First-principles data

* Sc3Au2Hg in P4/mmm, No. 123: PET-OMat-S (machine-learned potential) (remark: without LO-TO splitting) highest Γ-point phonon frequency 218 1/cm
* K2LaNb5O15 in P4/mbm, No. 127, -1.2% biaxial strain in the (001) plane: DFT-PBEsol electron effective mass 0.73 m_e
* Cu6S5Se in C222, No. 21: DFT (LDA) (remark: doubtful: it includes the strain energy of another functional's geometry) ΔE_f -0.3 eV per atom
* K2NiF4-type La2NiO4: DFT-PBEsol (remark: doubtful) average volume per atom 13 Å³ per atom; vs experimental value: volume 13.52 Å³/atom (diffraction)
* Mg4Sb2N in I4/mmm, No. 139: DFT-PBEsol incompressibility 67 GPa
* PbCu2O3 in Cmmm, No. 65: PBEsol+DMFT maximum long-time d-shell magnetic moment in the paramagnetic phase 0.784 Bohr magnetons, max. d-shell μ_inst 0.920 Bohr magnetons
* Y2NiAl4Ge2 in I4/mmm, No. 139: DFT-HSE06 (remark: doubtful) DOS near E_F (about ±0.2 eV) 0.288 states/eV per atom
* C6H4BrNO3 in P21/c, No. 14, at 1 GPa: rVV10 average volume per atom 11 Å³ per atom; vs experimental value: C6H4BrNO3 (P21/c) at ambient pressure: volume 12.58 Å³/atom (293 K, diffraction)
* Pb4Po3Te in Pm-3m, No. 221: HISS theoretical lowest direct band-gap energy E_dir 0.733 eV, isotropic shear modulus μ (Hill approximation) 26.69 GPa, isotropic Young's modulus in the Voigt–Reuss–Hill (VRH) scheme 66.21 GPa, elastic stiffness constant C11 116.0 GPa, elastic stiffness constant C12 5.81 GPa, elastic stiffness constant C44 15.66 GPa
* Sr6Al2O in Fm-3m, No. 225: TM DOS near E_F (about ±0.2 eV) 1.238 states/eV per atom
* BaGe3O4 in P-62c: B3LYP theoretical E_gap 3.6 eV
* AuCl3 in P21/c, No. 14, +2% biaxial strain in the (001) plane: DFT (LDA) theoretical E_gap 0.9 eV